DFT results

calcium metatantalate in C2/m was studied in MACE-MPA-0 (machine-learned potential), where its elastic Debye temperature equals 388.5 K.
ZnYAl4 in P-3m1 was studied in vdW-DF3-opt2, where its density of states within about 0.4 eV of the Fermi level equals 0.478 states/eV per atom.
Within r2SCAN+rVV10, Fr2Rb2Cu3AgTe4 in Cm is found to have a volume of 33.0 Å³ per atom.
ordered Si0.1Ge0.9 in I-4m2 (-1.6% uniaxial strain along [110]) was studied in HSE, where its lattice constant a equals 3.978 Å, its lattice constant c equals 28.40 Å, its density equals 5.038 g/cm³, its mean distance to the nearest neighbour equals 2.440 Å, its shortest distance from Ge to its first shell of neighbours equals 2.416 Å and its longest distance from Ge to its first shell of neighbours equals 2.453 Å.
ordered RhCd0.5Hg1.5 in Cmmm (+3% uniaxial strain along [010], other dimensions held) was studied in SCAN, where its density of states within about 0.2 eV of the Fermi level equals 0.387 states/eV per atom.
silver aluminum oxide in P6_3/mmc was studied in mTASK, where its computed band gap equals 2.31 eV. As measured, AgAlO2 (orthorhombic β, Pna21) has a band gap of 2.95 eV.
Within HSE, L12-ordered Cu3Ag (remark: doubtful) is found to have a mean Fermi velocity of 10.88 10⁵ m/s.
Within HSE, InFeB2O6 in R-3 (+2% uniaxial strain along [11-20]) (remark: not the ground state) is found to have a mean transverse strain of -0.646 %.
Within GGA-PBEsol, ZrGa2Al in I-4m2 is found to have a density of states within about 0.2 eV of the Fermi level of 0.289 states/eV per atom, a mean Fermi velocity of 7.045 10⁵ m/s, a shear modulus (Hill average) of 83.00 GPa, a Young's modulus (Hill average) of 199.4 GPa, an elastic constant C11 of 196.3 GPa and an elastic constant C12 of 105.1 GPa.
Within SOGGA, LiLa2RuO6 in P21/c (remark: not the ground state; doubtful: it includes the strain energy of another functional's geometry) is found to have an energy of formation of -2.50 eV per atom.
Within PBEsol+D3, GaAl3N4 in P3m1 (+1.5% uniaxial strain along [0001]) is found to have a computed band gap of 3.30 eV. Experimentally, Al0.75Ga0.25N (alloy, wurtzite, P63mc) has a band gap of 5.25 eV (film, 300 K, deep-UV photoluminescence).
Sc3RuAg2 in P4/mmm was studied in r2SCAN+rVV10, where its volume equals 18.4 Å³ per atom.
H3OCl in R3m was studied in rVV10, where its highest zone-centre vibration of the computed cell equals 2914 cm⁻¹.
Be4SO7 in F-43m was studied in PET-OMat-S+D3(BJ) (machine-learned potential), where its volume equals 7.9 Å³ per atom.
Within r²SCAN, ordered Ga0.2Al0.8Sb in R3m (remark: doubtful) is found to have a lattice thermal conductivity along the c axis at 300 K of 28.81 W/(m K).
Within DD-r2SCANH, Sc4In3N7 in R3m (-4.5% uniaxial strain along [0001]) is found to have a computed smallest direct gap of 2.729 eV.